Calculated properties

When V₂CrB₆ (P6/mmm) is calculated with PBEsol+DMFT, the largest persistent d-electron local moment in the paramagnet is 0.734 μ_B, the largest instantaneous d-shell magnetic moment is 2.017 μ_B and the mass enhancement factor is 1.620. We ran r2SCAN on CaC2N2S2 (C2/c) and found that its cell parameter a is 9.756 angstrom, its unit-cell parameter b is 6.402 angstrom, its length of lattice vector c is 7.761 angstrom, its crystal density is 2.141 g/cm3, its mean nearest-neighbour distance is 1.498 angstrom and its lattice parameter β (conventional cell) is 90.36 degrees. When it is measured, a = 9.617, b = 6.424, c = 7.872 Å (single crystal, single-crystal diffraction, on the paper's own axes).